First-principles data

## monoclinic MnSb2S4 (C2/m)
rev-vdW-DF2 results
maximum local spin moment: 4.191 Bohr magnetons

## copper(I) chromite (C2/m)
rev-vdW-DF2 results
maximum local spin moment: 2.683 Bohr magnetons
experiment: CuCrO2 (R-3m): ordered moment 2.8 μB (single crystal, for Cr, 5 K, neutron diffraction)

## vanadium(IV) sulfide, nanosheet, keeping the WS2 lattice
MS2 results
maximum local spin moment: 0.910 Bohr magnetons

## CuWO4 (P-1), +1% uniaxial strain along [010], other dimensions held
PBE results
maximum local spin moment: 0.610 Bohr magnetons
strain energy per atom: 0.659 meV/atom
uniaxial stress (tension positive): 2.236 GPa
experiment: unstrained CuWO4 (triclinic cuproscheelite, P-1): ordered moment 0.67 μB (for Cu)

## Cs3FeF6 (Fm-3m)
WC results
maximum local spin moment: 4.176 Bohr magnetons

## HfV3O8 (Immm)
PBE results
remark: doubtful
maximum local spin moment: 0.854 Bohr magnetons

## Gd4Ir9Si5 (R-3m)
PBE+U results
maximum local spin moment: 6.900 Bohr magnetons

## manganese disulphide (Pnnm), biaxial ε∥ = +3%, (001) plane
PBE results
maximum local spin moment: 1.472 Bohr magnetons
strain energy per atom: 20.89 meV/atom
direction-averaged in-plane stress σip (positive for tension): 7.377 GPa
experiment: unstrained MnS2 (Pa-3): ordered moment 5 μB (for Mn, 4.2 K)